First-principles data

Crystal & Space group & Case & Theory & Remark & Result & experimental value \\
\hline
MgGa$_{2}$Te$_{4}$ & I$\bar{4}$2m & - & r2SCAN+rVV10 & - & mean phonon frequency (Mg) 236 cm-1; mean phonon frequency (Ga) 157 cm-1; mean phonon frequency (Te) 102 cm-1 & - \\
NaBaSbS$_{3}$ & P2$_{1}$/c & - & r2SCAN+rVV10 & without LO-TO splitting & highest zone-center phonon frequency 353 cm-1 & - \\
RbNd2CuS4 & Cmcm & at 300 K & r2SCAN & - & frequency below which heat is carried (50%) 41 cm-1; frequency below which heat is carried (90%) 93 cm-1 & - \\
ZnVAsO$_{6}$ & P$\bar{3}$1c & valence-band holes & HSE06 + spin-orbit coupling & - & highest power factor over relaxation time (300 K) 28 ×10¹⁰ W/(m K² s); highest power factor over relaxation time (600 K) 39 ×10¹⁰ W/(m K² s); highest power factor over relaxation time (900 K) 43 ×10¹⁰ W/(m K² s) & - \\
ZnTa2O6 & C2/m & holes & HSE06 + spin-orbit coupling & - & Seebeck coefficient at 600 K (doping 1e+18 per cm³) 764 μV/K; Seebeck coefficient at 600 K (doping 1e+19 per cm³) 566 μV/K; Seebeck coefficient at 600 K (doping 1e+20 per cm³) 368 μV/K; Seebeck coefficient at 600 K (doping 1e+21 per cm³) 176 μV/K & - \\
Sr$_{4}$Te$_{2}$SeS & P2/m & - & HSE06 & - & electronic permittivity 4.93; refractive index 2.22; birefringence 0.011; reflectance below the gap 0.144; electronic polarisability 35.4 Å³ per formula unit & - \\
CrB-type HfPt & - & - & r2SCAN & - & mean phonon frequency (Hf) 118 cm-1; mean phonon frequency (Pt) 109 cm-1 & - \\
Mg$_{3}$MoO$_{6}$ & R$\bar{3}$ & valence-band holes & r2SCAN + spin-orbit coupling & The holes are so heavy that they may hop rather than move in bands, which the calculation assumes & highest power factor over relaxation time (300 K) 14 ×10¹⁰ W/(m K² s); highest power factor over relaxation time (600 K) 18 ×10¹⁰ W/(m K² s); highest power factor over relaxation time (900 K) 20 ×10¹⁰ W/(m K² s) & - \\
Ca$_{3}$Ge(SO$_{4}$)$_{2}$(OH)$_{6}$·3H$_{2}$O & P6$_{3}$/mmc & - & r2SCAN & without LO-TO splitting & highest zone-center phonon frequency 3610 cm-1 & - \\
Ca(BF$_{4}$)$_{2}$ & C2/m & valence-band holes & r2SCAN + spin-orbit coupling & The holes are so heavy that they may hop rather than move in bands, which the calculation assumes & Seebeck coefficient at 900 K (doping 1e+18 per cm³) 912 μV/K; Seebeck coefficient at 900 K (doping 1e+19 per cm³) 714 μV/K; Seebeck coefficient at 900 K (doping 1e+20 per cm³) 516 μV/K; Seebeck coefficient at 900 K (doping 1e+21 per cm³) 317 μV/K & - \\
K$_{2}$FeF$_{5}$ & C2/m & - & r2SCAN+U & - & percent change of axes for 1 percent of volume (a) 0.27; percent change of axes for 1 percent of volume (b) 0.26; percent change of axes for 1 percent of volume (c) 0.41 & - \\
Ce$_{3}$AgSiS$_{7}$ & P6$_{3}$ & at 600 K & r2SCAN & - & cubic forces at classical thermal displacements percent of harmonic 25; four phonon percent of heat carrying phonons scattering 14; tunnelling percent of conductivity 25 & - \\
YAu$_{2}$Si$_{2}$ & I4/mmm & - & r2SCAN & - & vibrational free energy (50 K) 30 meV/atom; vibrational free energy (100 K) 24 meV/atom; vibrational free energy (200 K) 1 meV/atom; vibrational free energy (298 K) -33 meV/atom; vibrational free energy (600 K) -179 meV/atom; vibrational free energy (1000 K) -432 meV/atom & - \\
SmZrF$_{7}$ & P2$_{1}$ & - & r2SCAN & - & largest Pockels coefficient 0.56 pm/V; largest n3r 1.87 pm/V; largest n3r over the permittivity along the field 0.24 pm/V & - \\
LiRaYS$_{3}$ & Cmcm & - & r2SCAN & - & mean phonon frequency (Li) 385 cm-1; mean phonon frequency (Ra) 63 cm-1; mean phonon frequency (Y) 148 cm-1; mean phonon frequency (S) 212 cm-1 & - \\
AgInTeS & Cc & at 300 K & r2SCAN+rVV10 & - & lattice thermal conductivity within one 100 nm grain (a) 0.59 W/(m K); lattice thermal conductivity within one 100 nm grain (b) 0.56 W/(m K); lattice thermal conductivity within one 100 nm grain (c) 0.74 W/(m K) & - \\
Mg$_{2}$CdSe$_{3}$ & Cc & valence-band holes & r2SCAN + spin-orbit coupling & - & Seebeck coefficient at 600 K (doping 1e+18 per cm³) 679 μV/K; Seebeck coefficient at 600 K (doping 1e+19 per cm³) 481 μV/K; Seebeck coefficient at 600 K (doping 1e+20 per cm³) 287 μV/K; Seebeck coefficient at 600 K (doping 1e+21 per cm³) 117 μV/K & - \\
BaAuGa & P213 & - & r2SCAN & - & plasma energy 1.9 eV; root mean square Fermi speed 0.42 ×10⁶ m/s; coupling weighted logarithmic mean phonon energy 8.6 meV; coupling weighted root mean square phonon energy 12 meV; lambda times mean square phonon energy 25 meV²; phonon energy below which half of lambda lies 9.2 meV & - \\
Sb$_{3}$O$_{4}$F & P2$_{1}$/c & conduction-band electrons & r2SCAN + spin-orbit coupling & - & Seebeck coefficient at 600 K (doping 1e+18 per cm³) -663 μV/K; Seebeck coefficient at 600 K (doping 1e+19 per cm³) -465 μV/K; Seebeck coefficient at 600 K (doping 1e+20 per cm³) -268 μV/K; Seebeck coefficient at 600 K (doping 1e+21 per cm³) -103 μV/K & - \\
alpha-MnMoO$_{4}$ & - & - & r2SCAN+U & - & net magnetic moment 0.00 μB/atom & - \\
ErCrO$_{3}$ & Pnma & - & r2SCAN+U and HSE06 & - & electronic permittivity 4.59; ionic permittivity 10.8; refractive index 2.14; birefringence 0.038; reflectance below the gap 0.132; electronic polarisability 6.97 Å³ per formula unit & - \\
beta-Y$_{2}$NCl$_{3}$ & - & - & r2SCAN & - & volume 23.0 Å³/atom & volume = 21.86 Å³/atom (diffraction) \\
K2NbF7 & P21/c & - & r2SCAN & - & rms displacement at 298 K (K, a) 0.148 Å; rms displacement at 298 K (K, b) 0.143 Å; rms displacement at 298 K (K, c) 0.142 Å; rms displacement at 298 K (Nb, a) 0.111 Å; rms displacement at 298 K (Nb, b) 0.109 Å; rms displacement at 298 K (Nb, c) 0.110 Å & - \\
sulvanite-type Cu$_{3}$NbS$_{4}$ & - & - & r2SCAN & signs depend on the cell's orientation & Pockels coefficient (r41) 0.73 pm/V & - \\
TlCl$_{2}$ & I4$_{1}$/a & conduction-band electrons & HSE06 + spin-orbit coupling & - & Seebeck coefficient at 900 K (doping 1e+18 per cm³) -736 μV/K; Seebeck coefficient at 900 K (doping 1e+19 per cm³) -537 μV/K; Seebeck coefficient at 900 K (doping 1e+20 per cm³) -339 μV/K; Seebeck coefficient at 900 K (doping 1e+21 per cm³) -139 μV/K & - \\
Ca$_{2}$BiMnO$_{6}$ & Cmc2$_{1}$ & - & r2SCAN+U & - & calculated band gap 1.86 eV & - \\
CaCu$_{2}$O$_{4}$ & I4$_{1}$/a & - & r2SCAN & - & electronic permittivity 8.08; ionic permittivity 3.51; refractive index 2.84; birefringence 0.744; reflectance below the gap 0.230; electronic polarisability 12.8 Å³ per formula unit & - \\
Cd2SnGeP4 & I-4 & - & r2SCAN + spin-orbit coupling & The undoped crystal's own electrons and holes change the coefficient by 10 μV/K or more up to 10¹⁸ per cm³ at 900 K, and the second set's often at heavier doping and lower temperature too. Those values hang on the gap, and on giving electrons and holes the same relaxation time. r2SCAN usually makes a gap too narrow. HSE06 gives these bands a gap of 1.44 eV & undoped Seebeck coefficient (a, 600 K) -555 μV/K; undoped Seebeck coefficient (a, 900 K) -349 μV/K; undoped Seebeck coefficient (c, 600 K) -530 μV/K; undoped Seebeck coefficient (c, 900 K) -334 μV/K & - \\
Ba$_{5}$OSe$_{4}$ & I4 & - & r2SCAN+rVV10 and r2SCAN & - & strongest infrared line 42 cm-1; strongest infrared line's intensity 695 km/mol; total infrared intensity 2968 km/mol; highest polar longitudinal frequency 301 cm-1 & - \\
defect chalcopyrite ZnGa$_{2}$Te$_{4}$ & - & - & r2SCAN+rVV10 & - & highest phonon frequency 226 cm-1; highest longitudinal phonon frequency at gamma 226 cm-1; mean phonon frequency 129 cm-1; Debye temperature of the mean phonon frequency 247 K; widest phonon gap 19 cm-1; zero point energy 23.9 meV/atom & - \\
BiCu$_{3}$S$_{4}$ & I$\bar{4}$2m & - & r2SCAN & - & volume 20.2 Å³/atom & - \\
albite (NaAlSi$_{3}$O$_{8}$) & - & valence-band holes & r2SCAN + spin-orbit coupling & The holes are so heavy that they may hop rather than move in bands, which the calculation assumes & Seebeck coefficient at 600 K (doping 1e+18 per cm³) 789 μV/K; Seebeck coefficient at 600 K (doping 1e+19 per cm³) 591 μV/K; Seebeck coefficient at 600 K (doping 1e+20 per cm³) 392 μV/K; Seebeck coefficient at 600 K (doping 1e+21 per cm³) 193 μV/K & - \\